{"compound": "YScCuAg", "space_group": "P4mm", "method": "PET-MAD-S 1.6 (machine-learned potential)", "volume [Å³/atom]": 20}
{"compound": "FeIrCu2", "space_group": "P4mm", "method": "PET-OMat-S (machine-learned potential)", "remark": "not the ground state; without LO-TO splitting", "top optical phonon [cm-1]": 260}
{"compound": "Sr2Fe3O5", "space_group": "Cmmm", "method": "HSE06", "remark": "doubtful", "calculated band gap [eV]": 1.1}
{"compound": "wurtzite MgTe", "system": "-0.75% biaxial strain in the (0001) plane", "method": "r2SCAN", "calculated band gap [eV]": 3.2, "expt.": "unstrained MgTe (β, wurtzite, P63mc): band gap 3.49 eV (direct)"}
{"compound": "PdAuAgIn", "space_group": "Pmmm", "system": "on the lattice of PdAuCuIn", "method": "BLYP", "density of states within about 0.2 eV of the Fermi level [states/eV per atom]": 0.391, "mean Fermi velocity [10⁵ m/s]": 7.806}
{"compound": "TaCrSiC3", "space_group": "P3m1", "method": "PBEsol", "lowest optical phonon at the zone centre (negative if imaginary) [cm⁻¹]": 88.89}
{"compound": "Pt3Ag", "space_group": "C2/m", "method": "PBEsol", "volume [Å³/atom]": 15, "expt.": "Pt3Ag (Pm-3m): volume 14.83 Å³/atom (diffraction)"}
{"compound": "SnHfO3", "space_group": "R3m", "method": "rev-vdW-DF2", "hole mass (harmonic mean over directions) [m_e]": 1.002}
{"compound": "TiPdGe", "space_group": "P-62m", "method": "MACE-MPA-0 (machine-learned potential)", "volume [Å³/atom]": 16, "expt.": "volume 15.52 Å³/atom (293 K, diffraction)"}
{"compound": "MgCdSi2P4", "space_group": "I-4", "method": "DD-RSH-CAM", "calculated band gap [eV]": 2.2}
{"compound": "Al5GaSn", "space_group": "P4/mmm", "method": "PET-OMAD-S (machine-learned potential)", "bulk modulus [GPa]": 64}
{"compound": "Sr2Rh3Mg", "space_group": "R-3m", "method": "HSE06", "calculated band gap [eV]": 0.0}
{"compound": "TiSnS4", "space_group": "P222_1", "method": "PBEsol", "remark": "without LO-TO splitting", "top optical phonon [cm-1]": 438}
{"compound": "Au2N2C2SO", "space_group": "Pm", "method": "LDA", "remark": "doubtful: it relaxed to a cell whose proportions differ from the given one's by over 8%", "mean electron mass [m_e]": 1.20}
{"compound": "ordered In0.2Ga0.8As0.4Sb0.6", "space_group": "R3m", "system": "+0.75% uniaxial strain along [0001]", "method": "PBEsol", "lowest optical phonon at the zone centre (negative if imaginary) [cm⁻¹]": 32.14}
{"compound": "Co3PdC", "space_group": "Pm-3m", "method": "AM05+SOC", "net moment [μB/atom]": 0.8}
{"compound": "InGa2P2Sb", "space_group": "Cm", "method": "MACE-MPA-0 (machine-learned potential)", "energy of formation [eV/atom]": -0.2}
{"compound": "BeMgSe2", "space_group": "I-42d", "method": "r2SCAN", "energy of formation [eV/atom]": -1.2}
{"compound": "ZrS3", "space_group": "P2_1/m", "method": "PET-OMat-S+D3(BJ) (machine-learned potential)", "lowest optical phonon at the zone centre (negative if imaginary) [cm⁻¹]": 73.78}
{"compound": "InYTe2", "space_group": "R3m", "method": "r2SCAN", "lowest optical phonon at the zone centre (negative if imaginary) [cm⁻¹]": 45.05}
{"compound": "RbMgP", "space_group": "P4/nmm", "system": "on the lattice of KMgP", "method": "M05", "calculated band gap [eV]": 3.4}
{"compound": "NiPdIn2", "space_group": "P4/mmm", "method": "HSE06", "remark": "doubtful: it includes the strain energy of another functional's geometry", "energy of mixing from PdIn and NiIn in the Pm-3m structure [meV/atom]": 29.46}
{"compound": "LaZn2Sb", "space_group": "P4/mmm", "method": "HSE06", "calculated band gap [eV]": 0.0}
{"compound": "Sn3STe3Se2", "space_group": "P1", "method": "optB86b-vdW", "density of states within about 0.2 eV of the Fermi level [states/eV per atom]": 0.511}
{"compound": "RbInS2", "space_group": "I4/mcm", "method": "PBEsol", "static permittivity": 9}
{"compound": "MgLaCu2Zn2", "space_group": "P-3m1", "system": "on the lattice of MgLaAu2Zn2", "method": "r2SCAN", "density of states within about 0.2 eV of the Fermi level [states/eV per atom]": 0.678}
{"compound": "Sr3GeO5", "space_group": "P-43m", "system": "at 20 GPa", "method": "PET-OMat-S (machine-learned potential)", "volume [Å³/atom]": 14}
{"compound": "CdSn2As2", "space_group": "R-3m", "method": "rVV10", "volume [Å³/atom]": 26}
{"compound": "ZrAuPdAl", "space_group": "F-43m", "method": "PBEsol", "lowest optical phonon at the zone centre (negative if imaginary) [cm⁻¹]": 72.67}
{"compound": "GaSbNAs", "space_group": "Pmn2_1", "method": "WC", "energy of formation [eV/atom]": 0.1}
{"compound": "ordered Sc0.25Ga0.25Al0.5N", "space_group": "P3m1", "system": "-1% uniaxial strain along [0001]", "method": "HSE06", "calculated band gap [eV]": 4.2}
{"compound": "ordered Sr0.5Ca0.5Mg2GaSn", "space_group": "Amm2", "method": "LDA", "remark": "doubtful: it includes the strain energy of another functional's geometry", "energy of formation [eV/atom]": -0.4}